At the PBEsol level, Cu6NAsBi2 (Fm-3m, #225) shows a volume of 16 Å³ per atom.
At the r2SCAN+rVV10 level, ordered Ge0.8Si0.2C (R3m, #160) (2 GPa) shows a volume of 12 Å³ per atom.
According to r2SCAN, AgInSe2 (AISe) (P42/m, #84) (ε_[100] = -1%, uniaxial) has a volume of 33 Å³ per atom. In experiments on unstrained AgInSe2 (I-42d), the volume is 27.00 Å³/atom (diffraction).
According to MACE-MPA-0 (machine-learned potential), MoFe4Au (F-43m, #216) (-1% equibiaxial strain in (001)) has a volume of 13 Å³ per atom.
According to HSE06, Rb2SnClBr5 (I4mm, #107) has a volume of 35 Å³ per atom.
According to r2SCAN+rVV10, Ni3AgSn2Sb (Cm, #8) (-3% equibiaxial strain in (100)) has a volume of 17 Å³ per atom.
According to SevenNet-0 (machine-learned potential), ErZrBi (P4/nmm, #129) (1.5 GPa) has a volume of 26 Å³ per atom.
At the r2SCAN+D3(BJ) level, C6H10Se6 (C2, #5) (6 GPa) shows a volume of 11 Å³ per atom.